DFT results

HSEsol predicts that CuSiO3·H2O in R-3 has a bulk modulus K of 103 GPa. As measured, Fe2Mo3O8 (P63mc) has a = 5.775, c = 10.064 Å (hexagonal polar, 1.7 K, neutron powder diffraction). rev-vdW-DF2 predicts that kamiokite (Fe2Mo3O8) has an a-axis length of 5.791 angstrom and a unit-cell edge length c of 9.842 angstrom. In the lab, CeNi2Al3 (P6/mmm) shows a = 5.28, c = 4.04 Å (CaCu5 type superstructure). vdW-DF-cx predicts that CeNi2Al3 in P6/mmm has an a-axis length of 5.253 angstrom and a unit-cell edge length c of 4.008 angstrom. r²SCAN gives monoclinic Cu2GeS3 an isotropic Young's modulus of 96.7 GPa, an aggregate Poisson's ratio of 0.305, a stiffness matrix element C13 of 48.2 GPa, a stiffness matrix element C33 of 146 GPa, a stiffness matrix element C44 of 30.8 GPa and a stiffness matrix element C66 of 42.7 GPa. HSE06+D3 predicts that Nd2Zr2O7 in Fd-3m (remark: the highest of several) has a long-wavelength LO phonon frequency ω_LO of 693 cm-1. PBE0 predicts that rock-salt YSb has an effective isotropic shear modulus μ of 41.5 GPa, an isotropic Young's modulus of 102 GPa, an aggregate Poisson's ratio of 0.234, a stiffness matrix element C11 of 154 GPa, a stiffness matrix element C12 of 19.4 GPa and a stiffness matrix element C13 of 19.4 GPa. In experiments on BaSnS2 (P21/c), the band gap is 2.4 eV (monoclinic). G0W0@PBE predicts that BaSnS2 in P2_1/c (geometry from r2SCAN plus rVV10 nonlocal correlation) has a calculated smallest direct band-gap energy E_g,dir of 2.76 eV. Experimentally, PbS (Fm-3m) has a = 5.936 Å (galena). r²SCAN predicts that galena (PbS) in Fm-3m has an a-axis length of 5.974 angstrom. Experiment gives TmZn (Pm-3m) a = 3.515 Å (CsCl type, X-ray powder diffraction). RPBE gives CsCl-type TmZn an a-axis length of 3.565 angstrom. GGA-PBEsol gives CsYTe3O8 in R-3 an E_f of -1.76 eV per atom. Measurements on Cu2MgSiS4 (Pmn21) find a = 7.563, b = 6.448, c = 6.179 Å (single crystal, single-crystal X-ray diffraction, on the paper's own axes). AM05 predicts that wurtzite-stannite Cu2MgSiS4 has an a-axis length of 7.540 angstrom, a b lattice parameter of 6.367 angstrom and a unit-cell edge length c of 6.140 angstrom. Measurements on MgFe2O4 (spinel, Fd-3m) find an ordered moment of 2.48 μB (for Fe, Fe3+ on octahedral B site, 14 mol% Mg on A sites, neutron diffraction). rVV10 gives MgFe2O4 in Imma a Fe spin magnetic moment m_s of 3.35 μ_B.